Computed values

compound & symmetry & case & method & remark & result & experiment \\
\hline
orthorhombic WNb3 & Pmmm & Re at the Nb position (site 2 of 3), -0.8% biaxial strain in the (100) plane (cubic {110}), 1 in 24 substituted & WC & - & density of states within about 0.4 eV of the Fermi level 0.885 states/eV per atom & - \\
rhombohedral Be3ZnS2Se2 (11-20) & R3m & slab thickness = 3.6 Å & DFT-HSE06 & - & theoretical smallest direct gap 4.881 eV & - \\
orthorhombic Mg3NP (100) & Pnma & slab thickness = 11.8 Å & DFT-PBE & - & mean distance to the nearest neighbour 2.181 Å; distance between the film's outermost nuclei 10.71 Å; shortest distance between two atoms 2.017 Å & - \\
orthorhombic AgAuS (100) & Cmcm & slab thickness = 6.7 Å & WC & - & theoretical band gap 1.07 eV & - \\
rhombohedral Sb2Se2Te & R3m & sheet, 1-layer slab & HSE06@PBE & doubtful & ionization energy 5.03 eV & - \\
monoclinic Si2CO6 & C2 & N at the C position, sublattice concentration 1/6 & DFT-PBE & - & net spin moment of the cell 1 μB; largest spin moment on one atom 0.203 μB & - \\
Zr2TiNbN4 & C2/m & (010) surface, 7.9 Å film & PET-MAD-S 1.6 (machine-learned potential) & - & surface energy 2.68 J/m² & - \\
TaNb3P4 & C2 & - & DFT-PBE & - & transverse speed of sound in a polycrystal 3.921 km/s; elastic Debye temperature 514.6 K & - \\
cubic BAs & F-43m & neutral As self-interstitial, As-rich limit, 32-atom supercell & DFT-r2SCAN & - & formation energy 8.17 eV & - \\
monoclinic ZrVS2Se2 & Pm & sheet, 2-layer & PBE+D3(BJ) & - & density of states within about 0.2 eV of the Fermi level 0.483 states/eV per atom; spin polarisation near the Fermi level 78.29 %; largest spin moment on one atom 1.125 μB & - \\
MgZnO2 & - & (010) film, approximately 11 Å in thickness, {10-10}-oriented in the parent hexagonal frame, cadmium in place of the outermost magnesium & DFT-PBEsol & - & mean distance to the nearest neighbour 1.979 Å; height between the outermost atoms 9.697 Å; distance from a replaced site to the nearest atom of the rest of the film 2.104 Å & - \\
CsZnBr3 & P63/mmc & - & DFT-PBEsol & - & mean electronic relative permittivity 3.650; long-wavelength refractive index (mean over directions) 1.910; birefringence (extraordinary less ordinary index) 0.068 & - \\
TiMo3N4 & P63/mmc & - & DFT (LDA) & - & density of states within about 0.4 eV of the Fermi level 0.449 states/eV per atom & - \\
Li2Pd7Pt5Cd2 & I-42m & - & DFT-PBE & doubtful: it includes the strain energy of another functional's geometry & formation energy -0.26 eV per atom & - \\
monoclinic Sn3Ge3SeS2Te3 (010) & Cm & slab thickness = 6.2 Å & DFT-PBE & doubtful: it includes the strain energy of another functional's geometry & surface energy 0.29 J/m² & - \\
trigonal WCrPN & P3m1 & - & WC & doubtful: it includes the strain energy of another functional's geometry & formation energy -0.37 eV per atom & - \\
defect stannite ZnIn2Se4 & I-42m & - & PBE+D3(BJ) & - & volume 27.4 Å³ per atom & ZnIn2Se4 (I-4): volume 26.60 Å³/atom (diffraction) \\
hexagonal InAlO3 (10-10) & P6_3/mmc & slab thickness = 11.3 Å & DFT-PBEsol & - & ionization energy 5.66 eV & - \\
CoCrSi2 & P21 & - & DFT-PBE & - & lattice constant a 4.560 Å; lattice constant b 4.450 Å; lattice constant c 4.564 Å; density 5.992 g/cm³; mean distance to the nearest neighbour 2.305 Å; β of the conventional cell 90.23 ° & - \\
hexagonal CdZn & P-6m2 & - & revPBE & - & density of states within about 0.2 eV of the Fermi level 0.305 states/eV per atom; mean Fermi velocity 12.06 10⁵ m/s & - \\
monoclinic PdNiSi2 (100) & P2_1 & slab thickness = 13.4 Å & DFT-PBE & - & work function 4.86 eV & - \\
tetragonal Sr2CaMgF8 & I4/mmm & - & DFT-r2SCAN & - & formation energy -4.03 eV per atom & - \\
cubic InBTeF4 (110) & F-43m & slab thickness = 5.4 Å & r2SCAN+SOC & doubtful: it includes the strain energy of another functional's geometry & surface energy -0.26 J/m² & - \\
orthorhombic CoPd3Si8 & Pmmm & - & DFT-r2SCAN & - & formation energy -0.23 eV per atom & - \\
Zr2Ge2PCl & P4mm & - & DFT-PBE & - & lattice constant a 3.695 Å; lattice constant c 8.105 Å & - \\
trigonal MoVS2Se2 & P3m1 & - & rev-vdW-DF2 & - & density of states within about 0.4 eV of the Fermi level 0.322 states/eV per atom; spin polarisation near the Fermi level -16.95 %; largest spin moment on one atom 0.710 μB & - \\
rhombohedral CdHgS2 & R3m & - & HSE06@PBE & - & theoretical band gap 1.07 eV & - \\
CuPt-ordered InAlP2 (11-20) & R3m & slab thickness = 4.0 Å & PBEsol+D3(BJ) & - & ionization energy 5.61 eV & - \\
rhombohedral NaNCO (11-20) & R3m & slab thickness = 5.2 Å & LAK & - & theoretical band gap 4.89 eV & - \\
tetragonal Sr2NbPbO6 & P4/mmm & - & DFT-PBEsol & - & density of states within about 0.4 eV of the Fermi level 0.099 states/eV per atom & - \\
2H-WS2 & P63/mmc & sheet, 2 layers & LDA (VWN) & - & hole mass (harmonic mean over directions) 1.008 m_e & - \\
hexagonal RbZnBr3 (10-10) & P6_3/mmc & slab thickness = 6.4 Å & DFT-PBEsol & - & surface energy 0.09 J/m² & - \\